HSE06 predicts that In2Ag3Cu in P2/m has a ΔH_f of -0.02 eV/atom.
r2SCAN predicts that Rb2TlCO3F in P21/m has a maximum phonon frequency at Γ (simulation cell) of 1453 1/cm.
HSE06 gives TlGeGaF6 in P3 (on the lattice of TlSnGaF6) a calculated band gap of 5.70 eV.
PBEsol gives half-Heusler SnPdZr (+1% biaxial strain in the (111) plane) a lowest optical phonon frequency at Γ (imaginary shown as negative) of 171.7 1/cm.
PBEsol predicts that PdCoRuW in Pmmm has a density of states within about 0.2 eV of the Fermi energy of 0.625 states/eV per atom, an average Fermi velocity of 3.371 10⁵ m/s, a spin polarization ratio near the Fermi energy of -10.98 %, a polycrystalline shear modulus in the Voigt-Reuss-Hill approximation of 156.6 GPa, a VRH-averaged elastic modulus E of 398.6 GPa and a maximum site-projected spin moment of 0.700 Bohr magnetons.
HSE12 predicts that NiV5 in P-1 has a calculated band gap of 0.00 eV.
PET-MAD-S 1.6 (machine-learned potential) gives AuMoTi2 in P4/mmm a ΔH_f of -0.41 eV/atom.
r2SCAN predicts that Au3AsTe4 in I-42m (+2.25% biaxial strain in the (001) plane, other dimensions held) has an average nearest-neighbor distance ⟨d_NN⟩ of 2.746 Å, a shortest As–neighbor distance in the first coordination shell of 2.768 Å and a largest As–ligand distance in the first coordination shell of 2.768 Å.
HSE06 gives TaTi2Ge6 in C222 a mean atomic volume of 15.7 Å³ per atom.
PET-OMAD-S (machine-learned potential) predicts that defect chalcopyrite Al2HgSe4 has a ΔH_f of -0.67 eV/atom.
HISS gives Ti2SrC2 in I4/mmm (on the lattice of SrMn2C2) a lowest optical phonon frequency at Γ (imaginary shown as negative) of 100.5 1/cm.
r²SCAN+rVV10+SOC gives In4GeSb2Te in I-42m a ΔH_f of -0.20 eV/atom.
Tersoff (force field) predicts that diamond cubic silicon (remark: without LO-TO splitting) has an ω_max(Γ) of 536 1/cm. In experiments on it, the highest zone-centre phonon is 520 cm⁻¹ (Raman scattering).
PBEsol gives Sn2BaTl2Te4 in C2/m (+1.5% uniaxial strain along [010]) a strain-induced change in total energy of 0.921 meV/atom and a uniaxial stress (tension positive) of 0.562 GPa.
HSE06 gives Ti3Si in Pm-3n a mean atomic volume of 15.4 Å³ per atom.
GW (G₀W₀@r²SCAN) gives 3R-MoTe2 in R3m a calculated minimum direct band gap of 1.421 eV. Experiment gives MoTe2 (P63/mmc) a smallest direct gap of 1.06 eV (roughly, as the A exciton's energy, at an unstated temperature, by spectroscopic ellipsometry, on exfoliated multilayer flakes).
r2SCAN predicts that CuAuBa2 in R3m (-1.2% uniaxial strain along [1-100]) has an average transverse strain of 0.381 %.
r²SCAN+SOC predicts that GaTi2Ge3 in Amm2 (+0.8% biaxial strain in the (001) plane) has a mean atomic volume of 16.0 Å³ per atom.
PBEsol predicts that Na2KAsO4 in I-42m has a polycrystalline shear modulus in the Voigt-Reuss-Hill approximation of 20.78 GPa, a VRH-averaged elastic modulus E of 53.84 GPa, a second-order elastic constant C11 of 101.8 GPa, a second-order elastic constant C12 of 23.71 GPa and a second-order elastic constant C13 of 34.24 GPa.
LAK gives NaAsSe2 in R3m a ΔH_f of -0.47 eV/atom.
MACE-MPA-0 (machine-learned potential) predicts that Zn4PbS2Se3 in R3m has a mean atomic volume of 25.0 Å³ per atom.
SG4 predicts that CuTi3N2 in P63/mmc has a mean atomic volume of 11.3 Å³ per atom.
PBEsol+DMFT predicts that MgMnCo2 in P4/mmm (-1.5% biaxial strain in the (001) plane) has a long-time d-shell moment in the paramagnet (maximum over sites) of 2.717 Bohr magnetons and a largest instantaneous d-shell magnetic moment of 3.095 Bohr magnetons.
MACE-MPA-0 (machine-learned potential) predicts that Ni3Al2As in R-3m (remark: without LO-TO splitting) has an ω_max(Γ) of 385 1/cm.